monoclinic indium monoselenide, isolated sheet, 1 layer | PBE+D3 | E_vac − E_CBM 3.68 eV; vs experiment: InSe (layered, R3m): electron affinity = 4.45 eV (few layers)
Mg2ZnO3 in P-3m1, (11-20) surface, 4.5 Å film | PBE+D3 | E_vac − E_CBM 3.82 eV
(11-20)-oriented KYS2 surface in R-3m, #166, 4.1 Å film | r²SCAN | E_vac − E_CBM 2.04 eV
O3I in P-1, #2, isolated sheet, 1 layer | PBE+D3(BJ) | E_vac − E_CBM 6.11 eV
InGa2Al3Te6, sheet | GGA-PBE (remark: doubtful) | E_vac − E_CBM 3.37 eV
Sb3GaSeS3Te2 in Cm, #8, isolated sheet, 1 layer | r²SCAN+D4 (remark: doubtful) | E_vac − E_CBM 5.05 eV
Sc3Al2N5 in Immm, (001) surface, 15.2 Å film | SCAN | E_vac − E_CBM 2.22 eV
(010)-oriented silver(III) oxide surface in Fdd2, #43, 12.9 Å film | r²SCAN | E_vac − E_CBM 6.43 eV
rock-salt LiCl in Fm-3m, (110) surface, 14.6 Å film | GGA-PBE | E_vac − E_CBM 1.60 eV
(11-20)-oriented ordered Si0.5Ge0.25Sn0.25 surface in P3m1, #156, 4.0 Å film, hydrogen-capped | GGA-PBE | E_vac − E_CBM 2.60 eV
ordered MoSe1.75S0.25 in R3m, #160, isolated sheet, 2 layers | PBE+D3(BJ) (remark: doubtful) | E_vac − E_CBM 3.84 eV
(11-20)-oriented Ga2CS surface in R3m, #160, 7.0 Å film | PW91 | E_vac − E_CBM 4.27 eV
Bi2Sb4Te9, neutral missing Te atom (v_{Te}) (site 8 of 9) in a sheet, 30-atom cell | r²SCAN (remark: doubtful) | E_vac − E_CBM 4.30 eV
rock-salt CsCl in Fm-3m, (001) surface, 13.8 Å film | vdW-DF-C09 | E_vac − E_CBM 0.47 eV
(010)-oriented Cd2ZnSSe2 surface in Cm, #8, 8.4 Å film | GGA-PBE | E_vac − E_CBM 4.25 eV
(010)-oriented MgCdZn2O4 surface in Cm, #8, 8.3 Å film | PBE+D3(BJ) | E_vac − E_CBM 4.33 eV
(101)-oriented β-BaZn2As2 surface, 3.9 Å film | r²SCAN+D3(BJ) | E_vac − E_CBM 3.26 eV
BiSbS2I2 in Pmn21, #31, isolated sheet, 1 layer | PBE+D4 | E_vac − E_CBM 3.93 eV
(010)-oriented M'-yttrium tantalate surface, 16.3 Å film | GGA-PBEsol | E_vac − E_CBM 3.58 eV
(100)-oriented YInN2 surface in P4/nmm, #129, 6.9 Å film | GGA-PBEsol | E_vac − E_CBM 3.50 eV
(001)-oriented rutile germanium dioxide surface, 5.8 Å film | LDA | E_vac − E_CBM 5.85 eV
(11-20)-oriented Pb2SnSSe2 surface in P3m1, #156, 8.6 Å film | LAK | E_vac − E_CBM 3.27 eV
lead bromide in P63mc, #186, isolated sheet, 2 layers | r²SCAN+rVV10 | E_vac − E_CBM 4.12 eV
(110)-oriented rock-salt silver chloride surface, 9.6 Å film | HSE06@PBE | E_vac − E_CBM 4.20 eV; vs experiment: AgCl (Fm-3m): electron affinity = 3 eV